Formula & Symmetry & System & Method & Remark & Result & observed \\
\hline
Cl1 Ga2 I1 Te2 & P2/m & sheet, 3 layers & PBE+D3(BJ) & doubtful & electron affinity 4.5 eV & - \\
Hf2 O8 Sn1 Zr1 & I-42m & - & DFT (PBEsol) & - & static permittivity 85 & - \\
Al1 As2 Ga2 N1 & I-4m2 & (100)-oriented surface, 5.7 Å film & PBEsol+D3(BJ) & doubtful: it includes the strain energy of another functional's geometry & surface energy 1.1 J/m2 & - \\
MgZn4O5 & Imm2 & - & r2SCAN meta-GGA & doubtful & hole mass (harmonic mean over directions) 0.708 m_e & - \\
stannite copper zinc tin selenide & - & P incorporated on the Se sublattice, 1 in 16 & DFT (PBEsol) & - & substitution energy 0.7 eV & - \\
Al1 In1 Mg1 O4 & R3m & (11-20)-oriented surface, 4.9 Å film & DFT (PBEsol) & - & electron affinity 3.9 eV & - \\
Nb2CN & R-3m & - & DFT-LDA & - & density of states within about 0.4 eV of the Fermi level 0.331 states/eV per atom & - \\
Cu1 Ga1 S1 Se1 & Cc & (010)-oriented surface, 7.8 Å film & DFT-LDA & - & electron affinity 4.3 eV & - \\
monoclinic InGaO3 & C2/m & - & r2SCANh & - & calculated band gap 3.2 eV & band gap 3.3 eV (β-Ga2O3 type, approximate) \\
molysite (FeCl3) & R-3 & - & rVV10 & not the ground state & largest spin moment on one atom 3.813 μB & ordered moment 4.3 μB (for Fe, 4.2 K, neutron diffraction) \\
antifluorite dimagnesium germanide & Fm-3m & (111)-oriented surface, 7.4 Å film & DFT (PBE) & - & mean distance to the nearest neighbour 2.738 Å; distance between the film's outermost nuclei 5.164 Å; shortest distance between two atoms 2.698 Å & - \\
gallium monoselenide (GaSe) & P6$_3$/mmc & - & r2SCAN meta-GGA & doubtful: it includes the strain energy of another functional's geometry & energy of formation -0.4 eV/atom & GaSe (phase not stated): formation enthalpy -38 kcal/mol (298 K) \\